First-principles data

At the r2SCAN+rVV10 level, white P (P1̄) shows a compression modulus of 10 GPa. In the lab, P (black, Cmce) shows a bulk modulus of 30.4 GPa (298 K, isothermal).

According to an optimally tuned hybrid with spin-orbit coupling, orthorhombic As₂BaZn₂ has a calculated band-gap energy of 0.70 eV. Measurements on As2BaZn2 (tetragonal ThCr2Si2-type (beta), I4/mmm) find a band gap of 0.23 eV (ceramic, four-probe dc conductivity).

According to r2SCAN, WC-type HfS (101̄0) (P6̄m2) has a specific surface energy of 1.75 J/m^2.

At the RPBE level, Pd₃S₂ (112̄3) (R32) shows a specific surface energy of 0.39 J/m^2.

At the r2SCAN+rVV10 level, CoF₃₆Mo₃O₄Sb₄ (P1) shows a G-modulus of 11 GPa and an elastic modulus of 26 GPa.

At the r2SCAN level, eta-OZn₃Zr₃ (331) shows a specific surface energy of 1.73 J/m^2.

According to r2SCAN+rVV10, Zn5Al2S8 (I-4m2) has a magnetic moment per atom of 0.00 Bohr magnetons per atom.

At the r2SCAN level, Al₈Ca₃O₁₆Rh (Cm) shows a V/N of 10.2 A^3/atom.

According to r2SCAN, FeRh6Ga5 (Cmmm) has a G-modulus of 84 GPa and an elastic modulus of 222 GPa.

According to HSE06, AsSbSe₃ (Pnma) has a calculated minimum direct band gap of 1.03 eV and a calculated band-gap energy (incl. SOC) of 0.92 eV.

According to r2SCAN+rVV10, AgCl₈Hg₂Rb₂ (C2/m) has a V/N of 27.2 A^3/atom.

At the r2SCAN level, Ag₂Lu (I4/mmm) shows a magnetic moment per atom of 0.00 Bohr magnetons per atom.

At the r2SCAN+rVV10 level, AgAlSeTe (Cc) shows a compression modulus of 55 GPa.

According to r2SCAN, O₆Sb₂Zn (100) (P4₂/mnm) (remark: with the H2O split) has a ΔE_ads(H₂O) at a metal/metalloid cation site of -1.67 eV and an adsorption energy difference (H₂O minus NH₃) at a metal or metalloid cation site of 0.10 eV.

According to r2SCAN+rVV10, TlSrCl3 (Cmcm) has a V/N of 30.2 A^3/atom.

According to r2SCAN, FORb₃ (C2/c) has an elongation ratio of the Wulff shape of 1.442, a flatness of the Wulff construction of 1, an area fraction of the dominant facet family in the Wulff shape of 62 %, a Wulff-averaged surface energy of 0.16 J/m^2, an energy of formation of a 5 nm nanocrystal of -1.688 eV atom⁻¹ and an ECS sphericity of 0.86.

According to r2SCAN, NO₂Zr₈ (202̄1) (P3̄m1) has a specific surface energy of 1.50 J/m^2.

At the r2SCAN level, B₄C₄Nb₇ (Immm) shows a compression modulus of 293 GPa.

According to TASK, MgCdZn2Se4 (I-42m) has a calculated band-gap energy of 3.00 eV.

At the r2SCAN level, hexagonal HfPRu shows a V/N of 14.9 A^3/atom.

According to HSE06+D3, (NH4)8(TeBr6)3(TeIBr5) (P4mm) has a V/N of 17.6 A^3/atom.

According to RPBE, GePd₇ (Fm3̄m) (remark: on (111)) has a Cdl (RPBE) of 15.3 μF/cm² and an E_pzc from RPBE of 0.21 V.

According to r2SCAN+rVV10, InO₄V-I has a compression modulus of 133 GPa. Experiment gives InO4V (CrVO4-type, Cmcm) a bulk modulus of 69 GPa.

At the r2SCAN level, Ga₃Ti₅ (P6₃/mcm) shows a theoretical density of 5.66 g/cm^3, a formation energy ΔEcp relative to the most competing phases of 26 meV per atom, an E_coh of 4.47 eV atom⁻¹ and a D(EF) of 0.47 per eV per atom.

According to r2SCAN+rVV10, Cd₂GeTe₄ (I4̄) has a magnetic moment per atom of 0.00 Bohr magnetons per atom.

According to r2SCAN, CoMgO₃ (Cmcm) has a V/N of 8.6 A^3/atom.

According to r2SCAN, AgNbO₃ (C2/m) has a theoretical density of 5.14 g/cm^3, a formation energy ΔEcp relative to the most competing phases of 37 meV per atom and an E_coh of 5.62 eV atom⁻¹. Experimentally, AgNbO3 (perovskite type) has a density of 6.782 g/cm³ (X-ray cell volume).

According to r2SCAN, Nb₂O₇U (Cmcm) has a ΔEf of -3.13 eV atom⁻¹.

According to r2SCAN+U, with HSE06's ε∞, CaCrLaMoO₆ (Pc) has a static dielectric constant of 20.4.

According to r2SCAN+rVV10, CaMg₁₂ (I4/mmm) has a G-modulus of 25 GPa and an elastic modulus of 61 GPa.

According to r2SCAN, InNb₄Ti (Cmmm) has a theoretical density of 8.11 g/cm^3, a formation energy ΔEcp relative to the most competing phases of 1 meV per atom, an E_coh of 5.56 eV atom⁻¹ and a D(EF) of 0.74 per eV per atom.

At the r2SCAN+D4 level, Nb₃Te₂ (I4/mmm) shows a V/N of 22.8 A^3/atom.